HfNbSe4, sheet, +1% uniaxial strain in its plane, at right angles to a shortest lattice vector, other dimensions held | PBEsol+SOC (remark: doubtful) | DOS within ~0.2 eV of EF 0.433 states/eV per atom
ordered Hf0.25Zr0.5Ti0.25O2 (Pm), -2.25% (100) biaxial strain | PBEsol (remark: doubtful) | electron band mass 3.32 m0
K2TeO3 (P-3), -1.5% (0001) biaxial strain | PET-OMat-S+D3(BJ) (machine-learned potential) | V/N 19.7 Å3/atom; vs experimental value: unstrained K2TeO3 (P-3): volume 20.11 Å³/atom (diffraction)
WTi2CrN4 (P-3m1) | PBE (remark: not the ground state) | DOS within ~0.2 eV of EF 0.440 states/eV per atom | max. atomic spin moment ms 1.848 Bohr magnetons
Mg2AsBr (R3m), pressurized to 6 GPa | GW (G₀W₀@PBEsol) | calculated Eg 0.98 eV
TaCo2 (Fd-3m), +1% biaxial strain in the (111) plane, other dimensions held | PBEsol (remark: doubtful) | avg. in-plane stress (+ = tension) 6.011 GPa
ScN (P63/mmc), started as NiAs type | MACE-MPA-0 (machine-learned potential) | G_VRH 111.2 GPa | Hill-averaged Young's modulus 277.7 GPa | ΔE relative to the B1 phase 347.7 meV per atom | VRH Poisson's ratio 0.249 | longitudinal wave velocity of the polycrystalline aggregate 9.026 km/s | transverse sound velocity vt of the polycrystalline aggregate 5.218 km/s
fcc Ni | r2SCAN | bulk modulus K 227 GPa; vs experimental value: bulk modulus 190 GPa (fcc)